DFT results

| crystal | symmetry | system | functional | remark | result | measured |
|---|---|---|---|---|---|---|
| trigonal ZrSrTeO6 | P312, No. 149 | - | hybrid DFT (HSE06) | - | unit-cell parameter a 5.399 Å; c-axis lattice parameter 5.302 Å; crystal density 4.993 g cm⁻³; mean nearest-neighbor separation 2.013 Å; shortest bond length from O to its first coordination sphere 1.921 Å; longest O–neighbour distance in the first coordination sphere 2.098 Å | - |
| rhombohedral AlCu3Ni3Ru | R3m, No. 160 | - | DFT (r2SCAN) | - | calculated energy band gap 0.00 eV | - |
| triclinic K2Sb2TeSe3 | P1, No. 1 | - | hybrid DFT (HSE06) | - | formation enthalpy -0.72 eV atom⁻¹ | - |
| monoclinic MoWNbSe6 | Cm, No. 8 | - | r2SCAN+D3(BJ) | - | formation enthalpy -0.78 eV atom⁻¹ | - |
| monoclinic V2MnO2F8 | C2/m, No. 12 | at 1 GPa | r2SCAN+rVV10 | - | highest spin magnetic moment among all atomic sites 4.469 μ_B | - |
| rhombohedral Zn2HgPb2Te5 | R3m, No. 160 | - | DFT (LDA) | doubtful: it includes the strain energy of another functional's geometry | formation enthalpy -0.12 eV atom⁻¹ | - |
| willemite-II silicon nitride | I-43d, No. 220 | +1% biaxial strain in the (001) plane | DFT (r2SCAN) | - | atomic volume 9.6 Å³/atom | unstrained Si3N4 (P63/m): volume 10.42 Å³/atom (diffraction) |
| tetragonal Bi2BaN2 | I4/mmm, No. 139 | - | DFT-PBEsol | - | calculated energy band gap 0.00 eV | - |
| trigonal AlInPAs | P3m1, No. 156 | on the lattice of InAlPSb | revTPSS | - | calculated energy band gap 0.34 eV | - |
| tetragonal LaSb2 (lanthanum diantimonide) | P4/nmm, No. 129 | - | DFT (r2SCAN) | doubtful: it relaxed to a cell whose proportions differ from the given one's by over 8% | atomic volume 31.1 Å³/atom | - |
| NbSnSi6C4Ge4 | Amm2 | - | DFT (r2SCAN) | - | atomic volume 15.9 Å³/atom | - |
| tetragonal Al4NiSc2Ge2 | I4/mmm, No. 139 | - | DFT (r2SCAN) | - | unit-cell parameter a 4.027 Å; c-axis lattice parameter 18.71 Å; crystal density 4.399 g cm⁻³; mean nearest-neighbor separation 2.544 Å | - |
| Y2ScNi9 | R-3m | - | SevenNet-0 (machine-learned potential) | without LO-TO splitting | ω_max(Γ) 316 cm^-1 | - |
| orthorhombic Cd2HgSSe2 | Imm2, No. 44 | - | PET-OMat-S (machine-learned potential) | without LO-TO splitting | ω_max(Γ) 231 cm^-1 | - |
| monoclinic CH7N7O4 | Pc, No. 7 | +1.5% biaxial strain in the (001) plane | r2SCAN+D3(BJ) | - | strain energy 0.274 meV/atom; mean in-plane stress σ∥ (positive = tensile) 0.311 GPa | - |
| trigonal Ga3B3As4Bi2 | P3m1, No. 156 | - | SevenNet-l3i5 (machine-learned potential) | - | elastic stiffness constant C44 17.54 GPa; Poisson's ratio (Hill) 0.343; longitudinal sound velocity vl (polycrystalline) 3.943 km/s; aggregate shear-wave velocity VS 1.930 km/s; θD from elastic constants 235.2 K | - |